zinc-blende CdS
functional: r²SCAN
calculated widest band gap in the vicinity of the Fermi level: 1.543 eV
calculated E_gap (HOMO-LUMO): 1.543 eV
lab value: band gap = 2.42 eV (sphalerite, 298 K)

α-PbO2-type SnO2 [Pbcn], Cu substituting for Sn, 1 in 16
functional: HSE06
calculated widest band gap in the vicinity of the Fermi level: 1.154 eV
calculated E_gap (HOMO-LUMO): 1.154 eV
total magnetization of the cell: 1 μ_B
maximum site-projected spin moment: 0.571 μ_B
lab value: SnO2 (Pbcn): band gap = 3.74 eV (film, optical transmission)

NaCdAs [Pnma]
functional: HSE06
calculated widest band gap in the vicinity of the Fermi level: 0.237 eV
calculated E_gap (HOMO-LUMO): 0.237 eV

wurtzite BP, Cr(B) defect, 1 in 36
functional: PBEsol
remark: doubtful: the moment doesn't fit the electron count, so bands are partly filled on this k-mesh
calculated widest band gap in the vicinity of the Fermi level: 0.297 eV
calculated E_gap (HOMO-LUMO): 0.000 eV
lab value: undoped BP (F-43m): band gap = 2.0 eV (298 K)

YSc2AlO6 [R3, rhombohedral], neutral Cu(i) defect, 40-atom cell
functional: HSE06
calculated widest band gap in the vicinity of the Fermi level: 2.864 eV
calculated E_gap (HOMO-LUMO): 1.355 eV
total magnetization of the cell: 1 μ_B
maximum site-projected spin moment: 0.247 μ_B

Sc3In3AlN7 [R3m, rhombohedral], Y(Sc) defect (site 1 of 3), 1 in 9
functional: RS-DDH
calculated widest band gap in the vicinity of the Fermi level: 2.129 eV
calculated E_gap (HOMO-LUMO): 2.129 eV

chalcopyrite CdSnP2, Se(P) defect, 1 in 16
functional: HSE06
calculated widest band gap in the vicinity of the Fermi level: 0.921 eV
calculated E_gap (HOMO-LUMO): 0.000 eV
lab value: undoped CdSnP2 (I-42d): band gap = 1.17 eV

Ge2Si9C [Cm, monoclinic], neutral Si(Ge) defect (site 1 of 2), 48-atom cell
functional: LDA
calculated widest band gap in the vicinity of the Fermi level: 0.309 eV
calculated E_gap (HOMO-LUMO): 0.309 eV

Al3AsSb2 [Pm, monoclinic], Zn(Al) defect (site 4 of 6), 1 in 12
functional: rSCAN
calculated widest band gap in the vicinity of the Fermi level: 1.008 eV
calculated E_gap (HOMO-LUMO): 0.000 eV

rock-salt SrPo, Se(Po) defect, 1 in 16
functional: PBEsol
calculated widest band gap in the vicinity of the Fermi level: 1.422 eV
calculated E_gap (HOMO-LUMO): 1.422 eV

GeSi3 [Pmm2], neutral Ge-on-Si antisite (next to 1 Ge and 3 Si), 32-atom cell
functional: HSE06
calculated widest band gap in the vicinity of the Fermi level: 0.750 eV
calculated E_gap (HOMO-LUMO): 0.750 eV

LaCuHf2N4 [Cmcm], Y substituting for La, 1 in 6
functional: HSE06
calculated widest band gap in the vicinity of the Fermi level: 1.030 eV
calculated E_gap (HOMO-LUMO): 1.030 eV

chalcopyrite AgGaSe2, Re(Ga) defect, 1 in 8
functional: HSE06
calculated widest band gap in the vicinity of the Fermi level: 0.617 eV
calculated E_gap (HOMO-LUMO): 0.597 eV
lab value: undoped AgGaSe2 (chalcopyrite, I-42d): band gap = 1.8 eV (298 K)

Na2PbI4 [Cmmm, orthorhombic], Ga(Pb) defect, 1 in 4
functional: r²SCAN
calculated widest band gap in the vicinity of the Fermi level: 1.797 eV
calculated E_gap (HOMO-LUMO): 0.289 eV

AlBAs2 [P1]
functional: LDA
calculated widest band gap in the vicinity of the Fermi level: 0.590 eV
calculated E_gap (HOMO-LUMO): 0.590 eV

SrY2O4 [Fd-3m], Ca substituting for Y, 1 in 8
functional: r2SCAN-L
calculated widest band gap in the vicinity of the Fermi level: 3.944 eV
calculated E_gap (HOMO-LUMO): 0.000 eV
lab value: undoped SrY2O4 (Pnma): band gap = 6.1 eV (vacuum-ultraviolet reflectance)

KLaSiSe4 [P21, monoclinic], neutral V(Se) defect (site 1 of 4), 28-atom cell
functional: PBEsol
calculated widest band gap in the vicinity of the Fermi level: 1.817 eV
calculated E_gap (HOMO-LUMO): 1.817 eV

Pb2AlNbO6 [Fm-3m], Bi substituting for Pb, 1 in 8
functional: DD-RSH-CAM
calculated widest band gap in the vicinity of the Fermi level: 2.015 eV
calculated E_gap (HOMO-LUMO): 1.704 eV
total magnetization of the cell: 1 μ_B
maximum site-projected spin moment: 0.497 μ_B

PdCl2, neutral V(Pd) defect in a sheet, 36-atom cell
functional: HISS
remark: doubtful: a hybrid seldom loses a moment, so this one has probably kept a false state from its start
calculated widest band gap in the vicinity of the Fermi level: 2.458 eV
calculated E_gap (HOMO-LUMO): 2.458 eV
total magnetization of the cell: 0.000 μ_B
maximum site-projected spin moment: 0.566 μ_B

Li2Ti3O7 [P21/m, monoclinic]
functional: optB88-vdW
calculated widest band gap in the vicinity of the Fermi level: 3.120 eV
calculated E_gap (HOMO-LUMO): 3.120 eV

MgCd5S2Te4 [P3m1, trigonal]
functional: r²SCAN
calculated widest band gap in the vicinity of the Fermi level: 0.677 eV
calculated E_gap (HOMO-LUMO): 0.677 eV

MgCu2SnSe4 [I-42m, tetragonal], neutral V(Se) defect, 32-atom cell
functional: revPBE0
calculated widest band gap in the vicinity of the Fermi level: 1.752 eV
calculated E_gap (HOMO-LUMO): 1.752 eV

Al2O3 [Pm, monoclinic], neutral V(O) defect (site 3 of 9), 30-atom cell
functional: DD-r2SCANH
calculated widest band gap in the vicinity of the Fermi level: 5.849 eV
calculated E_gap (HOMO-LUMO): 5.849 eV
lab value: undoped Al2O3 (phase not stated): band gap = 8.8 eV (approximate)

Ba2TiO4 [P21/c, monoclinic]
functional: M06-2X
calculated widest band gap in the vicinity of the Fermi level: 8.275 eV
calculated E_gap (HOMO-LUMO): 8.275 eV